DFT results

- NiCo₂RuSi₈ (space group Pmmm): r2SCAN meta-GGA enthalpy of formation -0.38 eV per atom
- HfCaSi₂ (space group Amm2): DFT-LDA enthalpy of formation -0.57 eV per atom
- TaMoC2 (space group P-6m2): DFT (PBEsol) a-axis length 2.954 Å, length of lattice vector c 5.679 Å
- Ge₃Si₃N₈ (space group P-6), Al replacing Si (Al(Si)), on 1 of 6 sublattice sites: revPBE+D3(BJ) (remark: doubtful: it includes the strain energy of another functional's geometry) ΔE_sub 1.51 eV
- bismuth selenide iodide (space group Pnma): MS2 average volume per atom 33.8 Å³ per atom [experimental value: volume 32.34 Å³/atom (293 K, diffraction)]
- Ga₂SeS (space group P3m1), Cd replacing Ga (Cd(Ga)) (site 4 of 4), on 1 of 16 sublattice sites: PBE+D4 (remark: doubtful: it includes the strain energy of another functional's geometry) ΔE_sub 1.06 eV
- CoTiZrSi₂(100) (space group I-4m2), film thickness 5.6 Å: DFT (PBEsol) calculated electronic band gap 0.00 eV
- ZrPbS₃ (space group Pnma): DFT (PBE) (remark: doubtful: it includes the strain energy of another functional's geometry) enthalpy of formation -1.11 eV per atom
- Pd₃Mn₃Si₂Ge (space group P-6): DFT (PBE) (remark: doubtful: it includes the strain energy of another functional's geometry) mixing enthalpy with respect to P-62m MnPdGe and P-62m MnPdSi -7.082 meV atom⁻¹
- TaSnS2Se2 (space group Pm), Cl substituting for S (next to 2 Sn and 1 Ta), 1 in 8: MACE-MPA-0 (machine-learned potential) (remark: doubtful: it includes the strain energy of another functional's geometry) ΔE_sub -0.70 eV
- body-centered tetragonal indium metal(001), film thickness 11.3 Å: DFT (PBEsol) density of states N(E) averaged over approximately EF ± 0.2 eV 0.547 states/eV per atom
- GST-124 (space group R3m), free-standing 2D crystal, 1 ML: HSE06 hybrid DFT (remark: doubtful) electron affinity χ 4.17 eV
- δ-Al3Ni2 (space group P-3m1): DFT (PBEsol) a-axis length 4.003 Å, length of lattice vector c 4.861 Å [experimental value: a = 4.036, c = 4.897 Å (D5_13)]
- CsCl-type CuSc: DFT (PBE) a-axis length 3.259 Å [experimental value: a = 3.257 Å (experimental lattice constant quoted from earlier work)]
- Sb₂TeS₂, free-standing 2D crystal: r2SCAN meta-GGA calculated electronic band gap 0.89 eV
- Al₂In₂N₃As(010) (space group Cm), film thickness 5.3 Å: DFT (PBEsol) mean nearest-neighbour distance 1.989 Å, extent of the slab's atomic coordinates along the surface normal 4.694 Å, minimum interatomic distance 1.779 Å